Computed values

[r2SCAN] ε-NbN: ħω_p (intraband, unscreened) = 2.44 eV, lowest plasmon energy = 14.83 eV, opaque-surface solar absorptance α_sol = 56 %, visible light transmittance of a 10 nm film = 19 %, bandwidth of hyperbolic dispersion = 0.00 eV, avg. Im ε_inter for λ from 800 to 2500 nm = 5.0 [experiment: NbN (Fm-3m): plasma energy 9.15 eV (film, Drude-Lorentz fit to a published dielectric function)]
[r2SCAN] cubic LuIr2 [#227]: ħω_p (intraband, unscreened) = 2.85 eV, lowest plasmon energy = 15.72 eV, localized surface plasmon resonance quality factor −ε1/ε2 at 633 nm = 0.05, opaque-surface solar absorptance α_sol = 34 %, visible light transmittance of a 10 nm film = 12 %, avg. Im ε_inter for λ from 800 to 2500 nm = 62